DFT results

zinc-blende ZnO, +3.6% [001]/[110] shear strain by Tersoff (force field) -> lowest ω_opt(Γ) (< 0 if imaginary) 648.7 cm^-1
SiGe (space group P-6m2) by LDA -> computed energy band gap 0.2 eV [expt.: Si0.5Ge0.5 (alloy, amorphous): optical gap 1.45 eV (film, hydrogenated a-Si,Ge:H, about 50 at.% Ge, glow discharge, Tauc plot)]
PbSn3O4, sheet by HSE06@PBE -> computed Eg^dir 3.592 eV
SnCuAg2 (space group P-6m2), P = 4 GPa by r2SCAN+rVV10 -> N(E) within ~0.2 eV of EF 0.304 states/eV per atom
Zn3Mg2O5 (space group Imm2), -1.5% equibiaxial strain in (001) by PBEsol -> lattice parameter along the a axis 3.195 Å, unit cell dimension b 15.93 Å, c lattice constant 4.619 Å, calculated density 4.587 g/cm^3, mean nearest-neighbor separation 1.964 Å, shortest Mg nearest-neighbour distance 1.959 Å
PbSnSSe, nanosheet by LDA (remark: doubtful) -> VBM depth below vacuum 3.9 eV
Mo4S6SeTe (space group Pm), P = 2 GPa by GLLB-SC (remark: doubtful) -> average electron effective mass 0.69 m0
W2CdZnO6 (space group R32), -4.5% equibiaxial strain in (0001) by PBEsol -> computed energy band gap 0.0 eV
CoLi2Cl4 (space group Cmmm), under uniaxial strain of +1.5% in the [010] direction, other dimensions fixed by LDA (VWN)+U -> maximum atom-resolved spin moment 2.640 Bohr magnetons [expt.: unstrained CoLi2Cl4 (low temperature orthorhombic, Cmmm): ordered moment 2.19 μB (for Co, 3.5 K, neutron powder diffraction)]
TlF, sheet by PBEsol -> CBM depth below vacuum 2.4 eV
Fe3Nb (space group Fm-3m) by PBE -> mean atomic volume 13 Å³ per atom
Al3Ti3C5 (space group P6_3/mmc) by rev-vdW-DF2 -> computed energy band gap 0.0 eV
Mo3WO8 (space group P2/m) by revTPSS (remark: doubtful: it includes the strain energy of another functional's geometry) -> heat of formation -1.8 eV/atom
Ga5CuSe8 (space group F-43m) by TPSS (remark: doubtful: it includes the strain energy of another functional's geometry) -> heat of formation -0.5 eV/atom
H3AlSe3 (space group P2_12_12_1) by MACE-MPA-0 (machine-learned potential) -> mean atomic volume 17 Å³ per atom
Pb3ZrTi2O9 (space group Pmm2), +2% biaxial strain in the (100) plane by PBEsol -> computed energy band gap 2.0 eV